DFT results

GdFeO3 (space group Pnma, #62) / revPBE+D3 (remark: of the electrons alone, at long wavelengths) / refractive index: 3.33 / birefringence: 0.162
orthorhombic BaI2 / HSEsol / calculated least direct gap: 4.15 eV
LiSrAlF6 (space group P-31c, #163) / HSE06+D3 / calculated least direct gap: 9.90 eV [experiment: optical gap 10.4 eV (optical absorption edge)]
MnP-type PtSi / r²SCAN / volume: 15.1 Å³ per atom [experiment: volume 14.79 Å³/atom (diffraction)]
CaB4O7 (space group P21/c, #14) / BEEF-vdW, with its ensemble's spread / energy of formation: -2.60 eV per atom [experiment: formation enthalpy -798.8 kcal/mol (single crystal, 298 K)]
cubic ZrW2O8 (space group P213, #198) / B3LYP / calculated least direct gap: 5.57 eV [experiment: band gap 4.0 eV]
Pb3Bi(PO4)3 (space group Cc, #9) / B3LYP / volume: 15.7 Å³ per atom
pyrite-type ZnS2 / HSE06 / energy of formation: -0.49 eV per atom
rock-salt NaBr / rVV10 / lattice constant a: 5.947 Å [experiment: a = 5.96 Å (rock-salt (B1), 298 K)]
TiS3 (space group P21/m, #11) / r²SCANh / calculated least direct gap: 1.05 eV [experiment: band gap 1.3 eV]
delta-TiH2 (space group Fm-3m) / PBE / lattice constant a: 4.421 Å [experiment: a = 4.454 Å (CaF2 type)]
C15 LuRh2 (space group Fd-3m, #227) / PET-OMATPES (a learned potential that was trained on r²SCAN), at its own relaxed structure and not DFT's / volume: 17.0 Å³ per atom [experiment: volume 16.99 Å³/atom (diffraction)]
Ba4Ru3O10 (space group Cmce, #64) / r²SCAN+D4 / energy of formation: -2.20 eV per atom
rock-salt HfN (space group Fm-3m) / r²SCANh / lattice constant a: 4.519 Å [experiment: a = 4.527 Å (powder X-ray diffraction)]
L21 Pd2ZrIn / LAK / volume: 18.9 Å³ per atom
β-NaBH4 (space group P42/nmc, #137) / r²SCAN0 (remark: in the model cell's axes, which needn't be the real crystal's) / elastic constant C11: 44.8 GPa / elastic constant C12: 7.6 GPa / elastic constant C13: 12.0 GPa / elastic constant C33: 49.8 GPa / elastic constant C44: 9.9 GPa / elastic constant C66: 8.8 GPa